In experiments on Cu2WO4 (P1), the band gap is 1.97 eV (powder, diffuse reflectance).
Q: What does HSE06 give for Cu$_2$WO$_4$ (#15)?
A: The computed least direct gap is 2.95 eV.

Task: estimate the HSE06 result for Ge2Sb2Se5 (P-3m1).
Answer: computed least direct gap 0.51 eV and computed band gap with spin-orbit coupling 0.44 eV

Task: estimate the r2SCAN result for LiCuIn$_2$S$_4$ (#82).
Answer: computed least direct gap 1.14 eV

In experiments on GeO2 (rutile, P42/mnm), the band gap is 4.68 eV (10 K, optical absorption).
Task: estimate the HSE06 result for germanium dioxide (#230).
Answer: computed least direct gap 4.88 eV

Task: estimate the HSE06+D3 result for KBeAs (#129).
Answer: computed least direct gap 1.71 eV, computed band gap with spin-orbit coupling 1.54 eV, density 3.50 g/cm³ and energy above competing phases 24 meV/atom

Q: What does r2SCAN+U+rVV10 give for MnInReO$_7$ (#147)?
A: The computed least direct gap is 2.31 eV.

Task: estimate the HSE06 result for CuSc$_3$SiS$_7$ (#148).
Answer: computed least direct gap 2.32 eV

Q: What does HSE06 give for Ca$_6$MgO$_7$ (#148)?
A: The computed least direct gap is 6.02 eV.

Task: estimate the HSE06 result for Rb$_4$LiSc$_2$CuP$_4$ (#25).
Answer: computed least direct gap 1.76 eV and computed band gap with spin-orbit coupling 1.49 eV

Experiment gives BaO (Fm-3m) a band gap of 3.95 eV. Experiment gives BaO (NaCl type, Fm-3m) a smallest direct gap of 3.98 eV (single crystal, 2 K, direct gap at X point).
Task: estimate the HSE06 result for barium oxide (#109).
Answer: computed least direct gap 3.85 eV and computed band gap with spin-orbit coupling 3.79 eV

Task: estimate the HSE06 result for TlCdClF$_2$ (#99).
Answer: computed least direct gap 4.54 eV

In the lab, MgTi2O5 (Cmcm) shows a band gap of 3.4 eV (pseudobrookite) and a density of 3.58 g/cm³.
Q: What does r2SCANh give for pseudobrookite-type magnesium dititanate?
A: The computed least direct gap is 4.24 eV, the density is 3.69 g/cm³ and the energy above competing phases is -2 meV/atom.